Computed values

Formula	Symmetry	Case	observed	Method	Remark	Result
As1 Hg1 Sb1	P3m1	+2% biaxial strain in the (0001) plane	-	MS2	-	mean atomic volume 24.5 Å³ per atom
Ag4 Sb1	C2/m	-	-	DFT-r2SCAN	-	mass per unit volume 9.675 g/cm^3; ⟨dNN⟩ 2.916 Å; lattice parameter along the a axis 9.392 Å; lattice parameter b 4.237 Å; lattice constant c 6.661 Å; cell angle beta (conventional cell) 134.2 deg
In1 N2 Sc1	P-3m1	on the lattice of GaScN2	-	rev-vdW-DF2	-	single-crystal elastic constant C13 164.7 GPa; single-crystal elastic constant C33 505.6 GPa; single-crystal elastic constant C44 108.3 GPa; Poisson's ratio (Hill) 0.425
Mo1 Se3 Te3 W2	P3m1	at 4 GPa	-	optB88-vdW	-	mean density of states in a window of roughly ±0.2 eV centred on EF 0.367 states/eV per atom
Ag1 Ba1 Bi1 Sr1	F-43m	-	-	LAK	-	ΔEf -0.67 eV atom⁻¹
Ag2 Al1 Au1 Sc4	R-3m	-	-	PET-OMAD-S (machine-learned potential)	-	ΔEf -0.49 eV atom⁻¹
Au5NiBi	P4/mmm	-	-	DFT (LDA)	-	mean density of states in a window of roughly ±0.2 eV centred on EF 0.508 states/eV per atom; single-crystal elastic constant C11 147.9 GPa; single-crystal elastic constant C12 134.8 GPa; single-crystal elastic constant C13 120.6 GPa; single-crystal elastic constant C33 189.3 GPa; single-crystal elastic constant C44 37.16 GPa
U2RhTl8	P4/mmm	-	-	DFT-HSE06	doubtful: it includes the strain energy of another functional's geometry	ΔEf 0.16 eV atom⁻¹
L12 TaCo3	Pm-3m	+1.5% uniaxial strain along [111]	-	DFT-PBEsol	-	mean density of states in a window of roughly ±0.2 eV centred on EF 1.012 states/eV per atom; avg. Fermi velocity vF 2.484 10⁵ m/s; energy relative to the unstrained structure 3.620 meV/atom; applied uniaxial stress (σ > 0 for tension) 6.710 GPa
Hf1 O16 Ti7	P1	-1% uniaxial strain along [001]	-	GFN1-xTB (tight binding)	-	hole effective mass mh* harmonically averaged over directions 2.686 m₀; energy relative to the unstrained structure 0.504 meV/atom; applied uniaxial stress (σ > 0 for tension) -1.627 GPa
O4 Pb1 Sr2	Cmce	-	O4 Pb1 Sr2 (Pbam): volume = 15.47 Å³/atom (diffraction)	TM	-	mean atomic volume 16.3 Å³ per atom
As2 Ga1 In4 P3	Imm2	-	-	PET-OMat-S (machine-learned potential)	-	mean atomic volume 26.4 Å³ per atom
Al8C2S7O	Cm	+1.5% biaxial strain in the (010) plane	-	DFT-r2SCAN	-	electron effective mass m* 0.34 m₀
C10H8Br2Fe	P21	at 3 GPa	-	HSE06+D3(BJ)	-	theoretical bandgap energy 4.83 eV
Co1 Os1 Sn4	I422	-	-	PET-OMat-S (machine-learned potential)	-	lowest optical phonon frequency at Γ (imaginary shown as negative) 68.15 cm^-1
Al1 Ga1 Hg1 Se2 Te2	C2	-	-	MACE-MPA-0+D3(BJ) (machine-learned potential)	-	bulk modulus B 37 GPa